## Ni2Cu13Sb12 in C2, #5
DFT-PBE results
cell volume per atom: 18.5 Å³ per atom

## W2TiIrO8 in Cmm2, #35
AM05 results
cell volume per atom: 10.9 Å³ per atom

## MnFe4 in I4/mmm, #139
DFT-PBE results
remark: doubtful
cell volume per atom: 11.3 Å³ per atom

## TiSe in Pm-3m, #221
DFT-PBEsol results
cell volume per atom: 15.7 Å³ per atom
observed: TiSe (P63/mmc): volume = 17.06 Å³/atom (diffraction)

## SnGeSi2O8 in C2, #5
DFT-PBEsol results
cell volume per atom: 15.4 Å³ per atom

## CoPd in Cmmm, #65, -1% uniaxial strain along [001]
EAM (force field) results
cell volume per atom: 13.2 Å³ per atom

## Sr3Ru2O5Br2 in I4/mmm, #139
DFT (LDA) results
cell volume per atom: 16.1 Å³ per atom

## ordered Hf0.5Zr0.5O2 in P-4m2, #115
DFT-PBEsol results
cell volume per atom: 11.0 Å³ per atom

## ordered Sn0.5Si0.5O2 in Pmn2_1, #31, -0.5% biaxial strain in the (001) plane
rigid-ion Morse (force field) results
cell volume per atom: 10.1 Å³ per atom

## Fe5O2F8 in P2_1, #4
PBE+U results
cell volume per atom: 12.2 Å³ per atom

## AuCu in P-6m2
DFT-PBE results
cell volume per atom: 15.3 Å³ per atom
observed: AuCu (P4/mmm): volume = 14.39 Å³/atom (diffraction)

## Sr2ZrN2F2 in I4/mmm, #139, at 10 GPa
SevenNet-l3i5 (machine-learned potential) results
cell volume per atom: 15.7 Å³ per atom

## TiSi3C4 in Cm, #8
PET-OMAD-S (machine-learned potential) results
cell volume per atom: 10.1 Å³ per atom

## Sr6CN2S in P4/mmm, #123
DFT-PBEsol results
cell volume per atom: 24.5 Å³ per atom

## GdRu2 in Fd-3m, #227, +1.2% biaxial strain in the (001) plane
DFT (LDA) results
cell volume per atom: 17.1 Å³ per atom

## ordered Si2.5Ge0.5C2 in R3m, #160, at 5 GPa
PET-OMAD-S (machine-learned potential) results
cell volume per atom: 11.8 Å³ per atom

## Hg2ZnS2Se in Cm, #8
DFT (LDA) results
cell volume per atom: 23.6 Å³ per atom

## Ti4NbN5 in C2/m, #12, +2% biaxial strain in the (010) plane
DFT-r2SCAN results
cell volume per atom: 10.0 Å³ per atom

## PtCdS2 in P4/mmm
DFT-PBE results
cell volume per atom: 18.2 Å³ per atom

## Ga2AlSb3 in I-4m2, #119
RPBE results
cell volume per atom: 30.9 Å³ per atom

## α-Li3N, -1% uniaxial strain along [0001]
BLYP results
cell volume per atom: 11.1 Å³ per atom
observed: unstrained Li3N (P6/mmm): volume = 11.36 Å³/atom (diffraction)

## ordered InSb0.5As0.5 in P-4m2, #115
DFT-PBEsol results
cell volume per atom: 31.4 Å³ per atom

## Ti2MoN3 in I4/mmm, #139, at 8 GPa
DFT-PBEsol results
cell volume per atom: 9.3 Å³ per atom

## FePt2Mn in Pmmm, #47, -3% uniaxial strain along [010]
DFT-PBEsol results
cell volume per atom: 13.5 Å³ per atom

## PbHgS2 in P3m1
rev-vdW-DF2 results
cell volume per atom: 29.4 Å³ per atom

## CrWN2 in P-6m2, #187, -1% biaxial strain in the (0001) plane
PET-OMat-S (machine-learned potential) results
cell volume per atom: 9.4 Å³ per atom

## Mg2TiB6 in C2/m, #12
DFT-PBE results
cell volume per atom: 9.2 Å³ per atom

## ScSr2NbO6 in P4/mmm, #123
DFT-r2SCAN results
cell volume per atom: 13.3 Å³ per atom

## AlB3As4 in Imm2, #44
GFN1-xTB (tight binding) results
remark: doubtful: it relaxed to a cell whose proportions differ from the given one's by over 8%
cell volume per atom: 16.7 Å³ per atom

## AlNi in R-3m, #166, +1.5% biaxial strain in the (0001) plane
EAM (force field) results
cell volume per atom: 12.5 Å³ per atom
observed: unstrained AlNi (Pm-3m): volume = 11.96 Å³/atom (diffraction)

## Mo6AlGe in Pm-3, #200
DFT (LDA) results
cell volume per atom: 14.5 Å³ per atom

## AgCoO2 in P4/mmm, #123, at 4 GPa
SevenNet-0 (machine-learned potential) results
remark: not the ground state; doubtful: it relaxed to a cell whose proportions differ from the given one's by over 8%
cell volume per atom: 11.0 Å³ per atom